First-principles data

r²SCAN gives AgInSr in #44 ((001) plane strained biaxially by -0.75%) (remark: without LO-TO splitting) a highest phonon wavenumber at q = 0 (without LO–TO splitting) of 138 cm-1.
Measurements on CIN (R3m) at ambient pressure find a highest zone-centre phonon of 2172 cm⁻¹ (78 K, Raman). PET-MAD-S 1.6+D3(BJ) (machine-learned potential) predicts that CIN in #160 (under 2 GPa pressure) (remark: without LO-TO splitting) has a highest phonon wavenumber at q = 0 (without LO–TO splitting) of 2154 cm-1.
TPSS predicts that Ta2NbV3 in R-3m (remark: doubtful: it includes the strain energy of another functional's geometry) has a ΔE_mix vs. Fd-3m TaV2 and Fd-3m TaNb2 of 21.36 meV atom⁻¹.
SOGGA11 gives IrPTe in #198 a V/N of 18 A^3/atom.
HSE06 predicts that AgInMn2Te4 in #121 ((001) plane strained biaxially by +1.5%) has a unit-cell parameter a of 6.565 angstrom, a lattice parameter c of 12.46 angstrom, a ρ of 5.212 g/cm³, an average nearest-neighbor distance ⟨dNN⟩ of 2.783 angstrom, a shortest In nearest-neighbour distance of 2.811 angstrom and a largest In–ligand distance in the first coordination shell of 2.811 angstrom.
PET-OMAD-S (machine-learned potential) predicts that alpha-Al4C4Si ((0001) plane strained biaxially by +0.75%) has a lowest zone-center optical phonon frequency (negative if imaginary) of 79.35 cm-1.
HSE06 predicts that AgBa2CCu in #123 (remark: doubtful: it includes the strain energy of another functional's geometry) has a heat of formation of 0.2 eV/atom.
r²SCAN gives Ga3MgPt in #107 a ρ of 8.059 g/cm³, an average nearest-neighbor distance ⟨dNN⟩ of 2.591 angstrom, a unit-cell parameter a of 3.824 angstrom, a lattice parameter c of 12.08 angstrom and an average distance from the Mg site to its 16 nearest neighbors of 3.257 angstrom.
PBEsol predicts that ordered Hf2.5Ti0.5Sn in #139 has a C33 of 152.7 GPa, a C44 of 88.84 GPa, a highest Γ-point phonon frequency of the simulation cell of 177.4 cm-1, a ν_VRH of 0.317, an aggregate compressional wave velocity VP of 3.938 km/s and a polycrystalline transverse sound velocity of 2.040 km/s.
MS2 predicts that Be4CdS4Se in #119 (remark: doubtful: it includes the strain energy of another functional's geometry) has a heat of formation of -1.0 eV/atom.
PET-MAD-S 1.6+D3(BJ) (machine-learned potential) predicts that BaBiO6Ta in #149 has a C44 of 30.59 GPa, a ν_VRH of 0.328, an aggregate compressional wave velocity VP of 4.325 km/s, a polycrystalline transverse sound velocity of 2.189 km/s and a Debye temperature ΘD from the average sound velocity of 287.4 K.
r²SCAN gives BiInSn in #216 a N(E) within ~0.2 eV of EF of 0.647 states/eV per atom and a Fermi velocity averaged over the Fermi surface of 9.353 10⁵ m/s.
r²SCAN predicts that MoRu5 in P-62m has a c-axis resistivity–mean free path product of 8.760 10⁻¹⁶ Ω m².
PBEsol predicts that Co2Si3W in #115 has a lowest zone-center optical phonon frequency (negative if imaginary) of 193.6 cm-1.
r²SCAN predicts that ordered Hg0.25Zn0.75Se0.25Te0.75 in #160 (remark: without LO-TO splitting) has a highest phonon wavenumber at q = 0 (without LO–TO splitting) of 216 cm-1.
SevenNet-l3i5 (machine-learned potential) predicts that Co4HfPt in #216 (remark: without LO-TO splitting) has a highest phonon wavenumber at q = 0 (without LO–TO splitting) of 365 cm-1.